Compound & Symmetry & Case & Method & Remark & Computed minimum direct band gap [eV] & experiment \\
\hline
TbFeO3 & Pnma & - & HSE06+D3 & 4f levels left out & 3.62 & - \\
chalcopyrite CdSnP2 & I-42d & - & r2SCAN0 & - & 2.08 & band gap = 1.17 eV (chalcopyrite, direct, lowest interband transition A) \\
Nb$_{2}$MgO$_{6}$ & Pbcn & - & HSEsol & - & 5.30 & optical gap = 4.2 eV (single crystal, 15 K, optical absorption edge) \\
CdTbCsSe$_{3}$ & Cmcm & structure from r2SCAN with the rVV10 vdW correction & PBE0 & 4f levels left out & 3.76 & band gap = 2.67 eV (single crystal, (010) face) \\
α-Al2O3 & R-3c & - & HSE06+D3 & - & 8.43 & band gap = 8.8 eV (α (sapphire)) \\
Ba$_{2}$RbP$_{5}$O$_{15}$ & Pc & with r2SCAN cell and atomic positions & G₀W₀@HSE06 & - & 9.24 & - \\
ilmenite-type BiNaO$_{3}$ & - & with r2SCAN cell and atomic positions & DD-r2SCANH with spin-orbit coupling & - & 3.67 & - \\
GaSb & - & structure from r2SCAN with the rVV10 vdW correction & CAM-B3LYP & - & 2.85 & band gap = 0.67 eV (298 K) \\
VErO$_{4}$ & I4$_{1}$/amd & - & r²SCAN & 4f levels left out & 3.32 & - \\
rhombohedral CsGeBr$_{3}$ & - & structure from r2SCAN with the rVV10 vdW correction & DD-r2SCANH with spin-orbit coupling & - & 2.00 & - \\
Sn$_{2}$P$_{2}$Se$_{6}$ & P2$_{1}$/c & - & LAK & it relaxed far from the starting structure & 2.05 & band gap = 1.73 eV (single crystal) \\
orthorhombic PdSe$_{2}$ & Pbca & with r2SCAN cell and atomic positions & G₀W₀@r2SCAN, plus r2SCAN's shift by spin-orbit coupling & - & 1.38 & - \\
Li$_{6}$Rb$_{5}$B$_{11}$O$_{22}$ & C2 & with r2SCAN cell and atomic positions & HSE06 with spin-orbit coupling & - & 6.25 & - \\
CsPbI2Br & Pnma & on the r2SCAN+rVV10 structure & G₀W₀@PBE & - & 2.99 & - \\
Ag$_{2}$KSbS$_{4}$ & I-42m & - & vdW-DF3-opt2 & - & 0.91 & - \\
SbTeI & C2/m & - & BEEF-vdW & - & 1.16 & - \\